Computed values

Formula & Symmetry & expt. & Functional & Volume per atom [Å³ per atom] \\
\hline
In$_{2}$Se$_{3}$ (indium(III) selenide) & #166 & volume 27.85 Å³/atom (diffraction) & HSE06+D3 & 24.1 \\
Zn4As8O7 & P3 & - & r2SCAN+rVV10 & 19.5 \\
CsCaInS$_{3}$ & #62 & - & vdW-DF3-opt2 & 28.4 \\
Cu$_{5}$S$_{2}$Cl$_{3}$ & #8 & - & r2SCAN meta-GGA & 18.8 \\
Li$_{2}$Be$_{2}$S$_{3}$ & #166 & - & HSE06+D3 & 14.5 \\
Ge$_{3}$Te$_{2}$Cl$_{6}$ & #147 & - & DFT (PBEsol) & 33.3 \\
LiGe$_{3}$As$_{3}$ & #12 & - & r2SCAN+rVV10 & 25.2 \\
Li3CuS8 & P21212 & - & r2SCAN meta-GGA & 17.2 \\